Simulation summary

When unstrained PdMnSb (C1b, F-43m) is measured, the saturation moment per atom is 1.32 μB. When PdMnSb (F-43m, no. 216) (at the lattice parameters of NiMnSb) is calculated with DFT (LDA), the net magnetization is 1.3 μ_B/atom.

When InGaAlSb3 (Imm2, no. 44) (+1% uniaxial deformation along [001], cell otherwise fixed) is calculated with PBE+D3, the E_strained − E_unstrained is 0.659 meV/atom and the uniaxial tensile stress (negative in compression) is 0.655 GPa.

We ran PET-OMAD-S (machine-learned potential) on Hg5SeTe4 (I4/mmm, no. 139) and found that its elastic constant C44 is 8.97 GPa, its ν_VRH is 0.358, its polycrystalline P-wave velocity is 2.728 km s⁻¹, its v_t (polycrystal) is 1.282 km s⁻¹ and its Debye characteristic temperature from elastic data is 144.4 K.

When a free-standing 2D crystal of ZrSe2 is calculated with DFT-PBEsol, the average two-dimensional elastic modulus E_2D is 64.30 N/m.

Experiment gives MnP (Pnma) a volume of 12.34 Å³/atom (diffraction). When MnP (P63/mmc, no. 194) is calculated with SevenNet-0 (machine-learned potential), the atomic volume is 13 Å³/atom.

We ran HSEsol on Al2PAs (Cm, no. 8) and found that its calculated E_g^dir is 2.364 eV.

When cubic perovskite KCdF3 (under an applied pressure of 3 GPa) is calculated with GLLB-SC, the effective mass of electrons is 0.53 m0.

When LaScAl2O6 (Imm2) (+3% biaxial strain in the (010) plane) is calculated with DFT-PBEsol, the distance from Sc to its farthest first-shell neighbor is 2.229 angstrom and the strain perpendicular to the (010) plane is -2.172 %.

We ran r2SCAN+rVV10 on CuCrNI (R3m, no. 160) (under an applied pressure of 4 GPa) (remark: not the ground state) and found that its calculated band gap is 0.0 eV.

We ran DFT-PBEsol on Sr2TiSnO6 (Fm-3m, no. 225) (+3% uniaxial deformation along [110], cell otherwise fixed) (remark: doubtful) and found that its effective mass of electrons is 1.85 m0.

We ran DFT (LDA) on FePtNi6 (Pmm2) and found that its calculated band gap is 0.0 eV.

When BaPbTi2O6 (Pmm2, no. 25) (-1.6% biaxial strain parallel to (010)) is calculated with r2SCAN+rVV10, the calculated band gap is 2.2 eV.

When Co2CuAl (P-6m2, no. 187) (at the lattice parameters of Co2AgAl) is calculated with DFT-PBE (remark: doubtful), the net magnetization is 0.7 μ_B/atom.

We ran GFN1-xTB (tight binding) on HfTi3O8 (C222) (remark: doubtful) and found that its hole effective mass (harmonic mean over directions) is 3.727 m0.

When NaBiTi2O6 (P4/mmm, no. 123) is calculated with DFT (LDA) (remark: doubtful), the hole effective mass (harmonic mean over directions) is 1.481 m0.

We ran AM05 on NbVN2 (Pmm2, no. 25) (-0.8% biaxial strain parallel to (001)) and found that its electronic density of states near the Fermi level (within about 0.2 eV) is 0.141 states/eV per atom.

We ran DFT-PBE on TmSm2Fe2Si3 (Cmcm, no. 63) and found that its length of lattice vector a is 4.080 angstrom, its cell length b is 10.90 angstrom and its cell parameter along the c axis is 13.60 angstrom.

Measurements on FePd (CuAu (L1_0) type, ordered, P4/mmm) find an ordered moment of 2.9 μB (for Fe, extrapolated to 0 K, neutron diffraction and magnetization). When FePd (R-3m, no. 166) is calculated with DFT-PBEsol, the electronic density of states near the Fermi level (within about 0.2 eV) is 0.845 states/eV per atom, the average Fermi velocity is 3.897 10⁵ m/s, the spin polarisation of the electronic states near the Fermi level is -67.31 % and the largest atomic spin magnetic moment is 2.864 μ_B.

When Ge9Si (R3m, no. 160) (-1.5% biaxial strain parallel to (0001)) is calculated with DFT-PBEsol, the E_strained − E_unstrained is 5.913 meV/atom and the mean biaxial stress (tension positive) is -2.752 GPa.

We ran DFT-PBE on In4SbP3 (P-43m, no. 215) and found that its shear modulus (VRH average) is 26.45 GPa, its E_Hill is 67.76 GPa, its elastic constant C11 is 75.36 GPa, its elastic constant C12 is 39.70 GPa, its elastic constant C44 is 34.45 GPa and its ν_VRH is 0.281.

We ran DFT-PBE on NaLaZr2O6 (Pmm2, no. 25) and found that its length of lattice vector a is 4.110 angstrom, its cell length b is 8.325 angstrom, its cell parameter along the c axis is 4.200 angstrom, its crystal density is 5.088 g/cc, its mean NN distance is 2.140 angstrom and its minimum distance from La to its nearest neighbors is 2.476 angstrom.

When Y3InGa3AlN8 (Pm, no. 6) is calculated with HSE06@PBE, the calculated band gap is 2.1 eV.

When GeSiO4 (Pc, no. 7) is calculated with DFT (LDA), the calculated band gap is 4.5 eV.

When W2MoSi6 (C222, no. 21) (-1% biaxial strain parallel to (001)) is calculated with RPBE, the E_strained − E_unstrained is 3.592 meV/atom and the mean biaxial stress (tension positive) is -4.256 GPa.